compound  space group  method  average volume per atom [Å3/atom]  measured
filled skutterudite LaRu$_{4}$Sb$_{12}$  -  LDA  22.9  -
K$_{3}$CdB$_{5}$O$_{10}$  P2$_{1}$/c  SCAN  13.6  volume 13.75 Å³/atom (296 K, diffraction)
pyrochlore KOs$_{2}$O$_{6}$  -  rev-vdW-DF2  14.5  volume 14.25 Å³/atom (diffraction)
germanium-I  -  optB86b-vdW  23.3  volume 22.64 Å³/atom (298 K, diffraction)
sulvanite copper niobium selenide  P$\bar{4}$3m  revTPSS  22.1  -
Ni2TaAl  Fm-3m  MACE-MPA-0 (a learned potential that was trained on PBE), at its own relaxed structure and not DFT's  13.3  -
A15 Ti$_{3}$Ir  Pm$\bar{3}$n  r2SCAN  15.7  volume 15.64 Å³/atom (diffraction)
orthorhombic perovskite terbium scandate  -  SCAN  12.2  volume 12.39 Å³/atom (diffraction)
boron carbide  Cm  vdW-DF3-opt2  7.2  -
YAg2  I4/mmm  vdW-DF3-opt2  21.0  -
iron(II) oxide  Fm$\bar{3}$m  LDA  8.8  volume 10.12 Å³/atom (298 K, diffraction)
manganese metagermanate  Pbca  BLYP  13.2  volume 12.07 Å³/atom (diffraction)
Zr5Sn3  P63/mcm  r²SCAN+D3  22.4  -
LuCd$_{4}$O(BO$_{3}$)$_{3}$  Cm  B3LYP  12.2  volume 11.77 Å³/atom (293 K, diffraction)
strontium yttrium tantalate  P2$_{1}$/c  revPBE  14.7  volume 14.04 Å³/atom (293 K, diffraction)
cubic europium(II) fluoride  -  PBE0  16.7  volume 16.23 Å³/atom (diffraction)
niobium iron antimonide half-Heusler  -  r2SCAN  17.3  -
dicalcium nitride  R$\bar{3}$m  LAK  24.3  volume 24.02 Å³/atom (298 K, diffraction)
Na$_{3}$MoO$_{4}$Cl  P4/nmm  SCAN  16.0  volume 16.66 Å³/atom (296 K, diffraction)
Hf$_{3}$Si$_{2}$  P4/mbm  vdW-DF2  19.0  -
calcite-type gallium borate  R$\bar{3}$c  vdW-DF-cx  8.7  volume 8.53 Å³/atom (100 K, diffraction)
strontium magnesium fluoride  P2$_{1}$  rVV10  13.5  volume 13.20 Å³/atom (150 K, diffraction)
CsCl-type TmCd  Pm$\bar{3}$m  HSE06  25.1  volume 24.21 Å³/atom (diffraction)
zinc-blende InSb  F-43m  HSE06  35.1  volume 34.12 Å³/atom (diffraction)
chalcopyrite copper indium diselenide  I$\bar{4}$2d  BLYP  27.2  volume 24.26 Å³/atom (diffraction)
K3Ta2AsS11  Cc  SCAN  25.1  volume 24.22 Å³/atom (100 K, diffraction)
LiSrAl3N4  P-1  SCAN  11.4  -
Fe2P-type Pt$_{2}$Ge  -  PBEsol  15.2  -
linnaeite (tricobalt tetrasulfide)  -  RPBE  15.1  volume 14.84 Å³/atom (diffraction)
half-Heusler LiCdP  F-43m  HSE06+D3  17.7  -
sodium triborate  P2$_{1}$/c  RPBE  12.2  volume 11.12 Å³/atom (diffraction)
KH3Se2O6  Pbcn  PBEsol  13.2  -